## BiGeTe3 [R-3], (0001) surface, against: InP
HSE06, as a correction to r2SCAN+rVV10 results
IP (HSE06): 5.12 eV
EA (HSE06): 4.29 eV

## Ba3 Fe2 O6 [I4/mmm], transition: Néel
HSE06 fit to orders, Monte Carlo results
antiferromagnetic ordering temperature T_N by HSE06 total-energy mapping: 263 K

## Ga1 Ge17 N18 Zr36 [P6̄m2]
r2SCAN results
E_f: -1.3 eV/atom

## CdInSbTe [Pmn21]
HSE06+D3 results
E_f: -0.3 eV/atom

## Cu1 K2 P1 [Cmcm], (100) facet
r2SCAN+rVV10 results
surface energy: 0.4 J m-2

## Mg2CdS3 [C2/m]
r2SCAN+rVV10 results
net spin moment: 0.0 μ_B/atom

## ScRhSi2 [Pnma]
r2SCAN results
E_f: -0.9 eV/atom

## Al1 C2 Zr4 [Cmcm], (023) facet
PBEsol results
surface energy: 2.0 J m-2

## PrNi3Ge2 [P6/mmm], (20-21) surface, slab: large
RPBE results
RPBE adsorption energy of H: -0.48 eV
RPBE adsorption energy of S: -1.98 eV
RPBE adsorption energy difference E_ads(H) − E_ads(S): 1.50 eV

## 1T-ZrSe2 [P-3m1], (0001) surface
r2SCAN+rVV10 results
EA (semi-local DFT): 5.29 eV
depth of the valence band maximum below the vacuum level in semilocal DFT: 5.98 eV
measured: ZrSe2 (P-3m1): electron affinity = 5.02 eV ((001) face, photoemission threshold minus known band gap), ionisation energy = 6.12 eV (single crystal, (001) face, photoemission)

## TiNiSi-type NbOsSi
r2SCAN results
bulk modulus K: 263 GPa

## YCu9Sn2 [P4/mbm], (001) surface
RPBE results
*CO adsorption energy ΔE from RPBE: -0.90 eV

## H1 Hf2 Sb2 [C2/m], (001) facet
r2SCAN results
workfunction: 4.1 eV

## ZrMoN2 [Pnma]
r2SCANh results
E_f: -1.3 eV/atom

## NdFe4P12 [Im-3]
r2SCAN+rVV10 results
bulk modulus K: 169 GPa

## Cs2 S3 Sn1 [C2/m]
r2SCAN+rVV10 results
G-modulus: 6 GPa
Young's modulus (Y): 15 GPa

## Al1 Ga1 Se1 Te2 [Cc]
HSE06 results
net spin moment: 0.0 μ_B/atom

## Sc3TcGa2 [Cmmm]
r2SCAN results
mass density: 5.70 g/cc
formation energy with respect to competing phases: 1 meV/atom
cohesion energy: 4.59 eV/atom
D(E_F): 0.51 per eV per atom

## Ta₂Ni₃Si Laves phase
r2SCAN results
bulk modulus K: 240 GPa

## Y4TiN5 [I4], (130) surface
r2SCAN results
surface energy: 1.1 J m-2

## Ag11 F72 V12 Zn1 [C2/m]
r2SCAN results
remark: the magnetic order is undecided
net spin moment: 0.0 μ_B/atom

## Be1 Hg1 Te2 [I4̄2d]
derived from HSE06, and from the study of doping limits (r2SCAN, against HSE06's band edges) results
Fermi energy range ΔE_F between the two doping limits: 1.71 eV

## S3 Sc4 Se2 [C2/m], (312̄) facet
r2SCAN results
workfunction: 3.6 eV

## Bi1 Pt2 Y5 [I4/mcm], (105) facet
r2SCAN results
surface energy: 1.0 J m-2